Simulation summary

Stillinger-Weber (force field) predicts that HgCdSSe [P3m1] has a shear modulus (Hill average) of 27.85 GPa, a Young's modulus (Hill average) of 72.24 GPa, an elastic constant C11 of 99.75 GPa, an elastic constant C12 of 42.66 GPa, an elastic constant C13 of 36.98 GPa and an elastic constant C33 of 101.1 GPa.

PBE+D3(BJ) predicts that Pt₃SSe₃Te₂ [P3m1] has a lattice constant a of 3.844 Å, a lattice constant c of 14.62 Å, a density of 9.847 g/cm³, a mean distance to the nearest neighbour of 2.558 Å, a shortest distance from Te to its first shell of neighbours of 2.623 Å and a longest distance from Te to its first shell of neighbours of 2.633 Å.

PBE+D3(BJ) predicts that MgZnTe₂ [P3m1] ((0001) biaxial strain, ε = +1.6%) has an energy relative to the unstrained cell of 3.199 meV/atom and a mean in-plane stress, positive in tension of 1.258 GPa.

optB88-vdW gives Cu3Au-type NbIr₃ a bulk modulus of 314 GPa.

HSEsol gives Zr₁₁VO₂₄ [Pmm2] ((001) biaxial strain, ε = +3%) a theoretical band gap of 2.75 eV.

DFT-PBE gives gallium(III) fluoride [R3̄c] a theoretical band gap of 4.62 eV. In experiments on GaF3 (R-3c), the band gap is 9.8 eV.

LDA (VWN) gives LaMnCo [Imma] a density of states within about 0.2 eV of the Fermi level of 0.923 states/eV per atom, a spin polarisation near the Fermi level of -8.40 % and a largest spin moment on one atom of 2.647 μB.

hybrid DFT (HSE06) gives Hg₃Zn₃S₅Se [P3m1] ((0001) biaxial strain, ε = +1%) a theoretical smallest direct gap of 0.662 eV.

DFT (LDA) predicts that δ-titanium(III) nitride has a volume of 9.1 Å³/atom. Experimentally, TiN (Fm-3m) has a volume of 9.51 Å³/atom (diffraction).

vdW-DF-cx gives AuBiSSe [R3m] (at 3 GPa) a theoretical smallest direct gap of 1.677 eV.

DFT (LDA) gives HgZnSTe [R3m] (at 2 GPa) a lowest optical phonon at the zone centre (negative if imaginary) of 23.47 cm⁻¹.

r2SCAN+rVV10 gives Fe₇Co₄Ni₃ [P4/mmm] (at 4 GPa) a density of states within about 0.4 eV of the Fermi level of 0.783 states/eV per atom, a spin polarisation near the Fermi level of -66.77 % and a largest spin moment on one atom of 3.022 μB.

DFT (LDA) gives Sn3SiC4 [P-43m] a theoretical smallest direct gap of 1.786 eV.

MACE-MPA-0 (machine-learned potential) predicts that antiperovskite ZnCNi₃ ((001) in-plane biaxial strain of +3%, no out-of-plane cell relaxation) has an energy relative to the unstrained cell of 23.33 meV/atom and a mean in-plane stress, positive in tension of 10.90 GPa.

DFT-PBEsol predicts that Na₄BaS₂Br₂ [P4/mmm] has a mean electron mass of 0.33 m_e.

DFT (r2SCAN) predicts that VNbO4 [Cmmm] (at 10 GPa) has a volume of 10.6 Å³/atom.

SevenNet-l3i5 (machine-learned potential) gives Cu₂CdSnO₄ [P3̄m1] (remark: without LO-TO splitting) a top optical phonon of 710 cm-1.

DFT-PBEsol gives CaAgGaSb2 [P3m1] (+1% biaxial strain in the (10-10) plane) a theoretical band gap of 0.00 eV.

DFT (r2SCAN) predicts that wurtzite aluminium nitride has a volume of 10.4 Å³/atom. Experiment gives it a volume of 10.43 Å³/atom (diffraction).

rev-vdW-DF2 gives Ti₄SSe₇ [P3m1] a density of 5.085 g/cm³, a mean distance to the nearest neighbour of 2.532 Å, a lattice constant a of 3.502 Å, a lattice constant c of 23.86 Å and a mean distance from the Ti site to its 6 nearest neighbours of 2.538 Å.

DFT (LDA) predicts that TaCrC₂ [R3̄m] has a net moment of 0.17 μB/atom.

r2SCAN+D3(BJ) predicts that SrIn [Pm-3m] has a volume of 32.6 Å³/atom.

DFT-PBEsol predicts that CuInSiO₄ [I2₁2₁2₁] has a density of states within about 0.4 eV of the Fermi level of 0.531 states/eV per atom.

revTPSS gives Ga₂AlP₃ [Imm2] a theoretical band gap of 1.56 eV.